DFT results

Crystal, Symmetry, Case, Method, Atomic volume [Å3/atom], expt.
ZrV3Ru2B, "Fd-3m, No. 227", -, GGA-PBE, 14.3, -
Mg14CuCoO16, "P4/mmm, No. 123", under biaxial strain of -3% in the (001) plane, GGA-PBEsol, 8.9, -
Sc2Cd3Sb4, "P-43m, No. 215", at a pressure of 1 GPa, PET-MAD-S 1.6 (machine-learned potential), 31.6, -
Cd6ZnS7, "I-4m2, No. 119", under biaxial strain of -3% in the (110) plane, PET-OMat-S+D3(BJ) (machine-learned potential), 23.8, -
hexagonal close-packed Li, -, uniaxial strain ∥ [11-20]: +1%, PET-MAD-S 1.6 (machine-learned potential), 21.2, "unstrained Li (P63/mmc): volume = 21.34 Å³/atom (78 K, diffraction)"
Cd4HgZnSe6, "Cm, No. 8", at a pressure of 4 GPa, GGA-PBE, 26.8, -
W3GaC, "Pm-3m, No. 221", -, GGA-PBE, 14.3, -
InAl5Sb2As4, "Pmm2, No. 25", -, GGA-PBEsol, 25.7, -